Simulation summary

Crystal & Symmetry & System & experimental value & Functional & Calculated lowest direct band-gap energy E_dir [eV] \\
\hline
AlTaO4 & Cmc21 & +1.5% (001) biaxial strain & - & vdW-DF-C09 & 2.935 \\
MgZn2CdO4 & Pm & - & - & MS2 & 0.835 \\
orthorhombic GeS & - & +2% (100) biaxial strain & unstrained GeS (Pnma): smallest direct gap 1.6 eV (single crystal, room-temperature absorption) & SCAN & 1.678 \\
AlBN2 & R3m & - & - & HSE06@PBE & 5.377 \\